| compound | symmetry | case | functional | remark | result | experiment |
|---|---|---|---|---|---|---|
| ordered InP0.5Sb0.5 | R-3m, #166 | (11-20)-oriented surface, d_slab = 6.0 Å | PET-OMAD-S (machine-learned potential) | - | surface energy 0.60 J m⁻² | - |
| sodium manganese oxide Na2Mn3O7 | P-1, #2 | N_{O} defect (site 5 of 7), 1 of 14 replaced | DFT (r2SCAN) | - | net μ_spin per cell 17 Bohr magnetons; highest spin moment of any atom 2.847 Bohr magnetons | - |
| MgCd2SSe2 | Imm2, #44 | As_{S} defect, 1 in every 5, with -1.2% equibiaxial strain parallel to (001) in the ordered crystal's frame | hybrid DFT (HSE06) | - | theoretical largest eigenvalue gap in the neighborhood of the Fermi level 1.161 eV; highest spin moment of any atom 0.261 Bohr magnetons | - |
| YNbO4 (yttrium niobate) | P2/c, #13 | - | DFT-PBE | - | theoretical minimum direct band gap 3.711 eV | YNbO4 (C2/c): optical gap = 4.1 eV (absorbance spectrum) |
| CsSrBrCl2 | P4mm, #99 | - | LAK | - | electron effective mass 0.42 m₀ | - |
| magnesium zinc oxide MgZn2O3 | - | (010) slab, t_film ≈ 15 Å, surface ∥ parent {110}_cubic, outermost Zn → Cu | DFT-PBE | - | ⟨dNN⟩ 1.950 angstrom; thickness d from the bottommost to the topmost atom 12.91 angstrom; nearest-neighbour distance from a substitution site to the rest of the slab 1.836 angstrom | - |
| cubic perovskite CaSnO3 | Pm-3m | - | vdW-DF2 | - | average volume per atom 14.4 Å³/atom | volume = 12.28 Å³/atom (diffraction) |
| CrPS4 (chromium thiophosphate) | C2/m, #12 | isolated sheet, N = 2 layers | DFT (LDA) | - | highest spin moment of any atom 2.600 Bohr magnetons; mh* (harmonic average over directions) 0.887 m₀ | - |
| Cd3SSe2 | Cm, #8 | neutral V_{Cd} defect (site 1 of 6), vs. pure elements, 36 atoms/cell | MACE-MPA-0 (machine-learned potential) | - | ΔEf 2.15 eV | - |
| chalcopyrite zinc tin antimonide | - | (110)-oriented surface, d_slab = 4.4 Å | r2SCAN+rVV10 | doubtful: it includes the strain energy of another functional's geometry | surface energy 0.56 J m⁻² | - |
| Nb (niobium) | I4/mmm, #139 | neutral N_{i} defect, 32-atom supercell at +1.5% (001) epitaxial strain | r2SCAN+D3(BJ) | - | D(E) averaged from about 0.4 eV below to about 0.4 eV above EF 1.090 states/eV per atom | - |
| L10 PtZn | - | (110)-oriented surface, d_slab = 14.2 Å | DFT-PBE | - | ⟨dNN⟩ 2.672 angstrom; film thickness measured between the outermost atomic centers 12.40 angstrom; smallest interatomic separation 2.622 angstrom | - |
| HfZrS2Se2 | P3m1, #156 | As_{S} defect (next to 3 Hf), +1% biaxial strain in the (0001) plane, 1/8 doping | HSE03 | doubtful | theoretical largest eigenvalue gap in the neighborhood of the Fermi level 0.385 eV; net μ_spin per cell 0.500 Bohr magnetons; highest spin moment of any atom 0.104 Bohr magnetons | - |
| cadmium zinc sulfide CdZn2S3 | I-4m2, #119 | neutral V_{S} defect (next to 4 Zn), vs. pure elements, 30 atoms/cell | DFT (r2SCAN) | - | ΔEf 4.19 eV | - |
| ordered Ge0.4Si0.6 | C2/m, #12 | B_{Si} defect (site 2 of 3), with 5.56% boron | DFT (LDA) | doubtful: the k-points may have missed a band edge, or a crossing of bands | theoretical largest eigenvalue gap in the neighborhood of the Fermi level 0.464 eV; theoretical E_LUMO − E_HOMO 0.000 eV | - |
| Ca2Mg2CdO5 | Immm | - | MACE-MPA-0 (machine-learned potential) | - | Voigt–Reuss–Hill shear modulus 77.84 GPa; modulus of elasticity (Hill average) 192.9 GPa; max. Γ phonon freq. (computed cell) 544.3 cm⁻¹; mixing enthalpy with respect to Immm Mg4CdO5 and Immm Ca4CdO5 37.08 meV/atom; ν_VRH 0.239; isotropic aggregate VP 7.219 km/s | - |
| antifluorite rubidium selenide | Fm-3m, #225 | (111)-oriented surface, d_slab = 18.4 Å | r2SCAN+rVV10 | doubtful: it includes the strain energy of another functional's geometry | surface energy 0.21 J m⁻² | - |
| niobium vanadium nitride NbVN2 | P3m1, #156 | (11-20)-oriented surface, d_slab = 7.7 Å | DFT-PBE | - | D(E) averaged from about 0.2 eV below to about 0.2 eV above EF 0.591 states/eV per atom | - |
| ordered Ga0.75Al0.25P | Amm2, #38 | - | DFT (r2SCAN) | - | average volume per atom 20.3 Å³/atom | - |
| SiGe2N4 | P21/m, #11 | (010)-oriented surface, d_slab = 7.6 Å | WC | - | EA 4.94 eV | - |
| In | I4/mmm | - | revPBE | - | average volume per atom 28.9 Å³/atom | volume = 26.14 Å³/atom (diffraction) |
| Cu2In2SSe3 | C2, #5 | - | PET-MAD-S 1.6 (machine-learned potential) | - | formation energy from the elements -0.58 eV atom⁻¹ | - |
| strontium titanium iron oxide Sr2TiFeO6 | P4/mmm, #123 | Sn_{Ti} defect, 1 of 4 replaced | DFT-PBEsol | - | D(E) averaged from about 0.4 eV below to about 0.4 eV above EF 0.176 states/eV per atom; spin polarization ratio near the Fermi energy -49.67 %; net μ_spin per cell 13.44 Bohr magnetons; highest spin moment of any atom 2.562 Bohr magnetons | - |
| Be12Pt intermetallic | I4/mmm, #139 | neutral C_{i} defect, 52-atom cell, Pt-rich growth conditions | DFT-PBE | - | ΔEf 3.13 eV | - |